DFT results

CuPt-ordered Ga0.5Al0.5As(11-20), thickness t = 12.0 Å; HSE06@PBE; calculated smallest valence-to-conduction band gap at the same k-point 1.924 eV
ordered WSe1.5S0.5 (#8), 2D sheet, 1L nanosheet; PBE+D3(BJ); calculated smallest valence-to-conduction band gap at the same k-point 1.666 eV
Cd2ZnTe3(100) (#119), thickness t = 9.0 Å; DFT-HSE06; calculated smallest valence-to-conduction band gap at the same k-point 2.348 eV
GeMg2Se3 (P-3m1), (11-20) surface, 3.9 Å film; DFT-HSE06; calculated smallest valence-to-conduction band gap at the same k-point 2.955 eV
NaInSe2 (#166); DFT-HSE06; calculated smallest valence-to-conduction band gap at the same k-point 2.188 eV
ordered Si0.5Ge0.5(11-20) (#164), 9.9 Å layer with hydrogen surface passivation; HSEsol; calculated smallest valence-to-conduction band gap at the same k-point 1.958 eV
ordered InP0.5As0.5(110) (#122), thickness t = 8.6 Å; DFT-PBEsol; calculated smallest valence-to-conduction band gap at the same k-point 0.966 eV
rhombohedral antimony triselenide, 2D sheet, 2-layer; LDA (VWN); calculated smallest valence-to-conduction band gap at the same k-point 0.308 eV; vs lab value: bulk Sb2Se3 (orthorhombic, Pnma): smallest direct gap 1.17 eV (298 K)
β-silicon nitride(0001) (#176), thickness t = 5.9 Å; PBE+D3(BJ); calculated smallest valence-to-conduction band gap at the same k-point 2.202 eV; vs lab value: bulk Si3N4 (γ, spinel, Fd-3m): band gap 5.05 eV (direct)
Sn2GeSe6 (#162); DFT-PBE; calculated smallest valence-to-conduction band gap at the same k-point 0.417 eV
Hg2AsI(11-20) (#160), thickness t = 4.5 Å; DFT-PBE; calculated smallest valence-to-conduction band gap at the same k-point 2.602 eV
wurtzite zinc sulphide(10-10) (#186), thickness t = 6.7 Å; PBE0@PBE; calculated smallest valence-to-conduction band gap at the same k-point 4.217 eV; vs lab value: bulk ZnS (2H, P63mc): band gap 3.91 eV (2 K, gap at Gamma)
orthorhombic GeS (Pnma), sheet, 1 layer; DFT (LDA); calculated smallest valence-to-conduction band gap at the same k-point 1.770 eV; vs lab value: bulk GeS (Pnma): smallest direct gap 1.6 eV (single crystal, room-temperature absorption)
ordered Sn0.75Ge0.25Se (#8), 2D sheet, 2-layer; DFT-PBE (remark: doubtful: the gap is so narrow that the bands may be crossed or inverted); calculated smallest valence-to-conduction band gap at the same k-point 0.235 eV
lead(II) bromide (PbBr2) (#166), 2D sheet, 2-layer; DFT-PBE; calculated smallest valence-to-conduction band gap at the same k-point 2.781 eV; vs lab value: bulk PbBr2 (Pnma): optical gap 3.93 eV (8 K, two-photon excitation spectroscopy)
PbGeBr2I2 (P2/m), sheet, 2 layers; HSE03; calculated smallest valence-to-conduction band gap at the same k-point 2.753 eV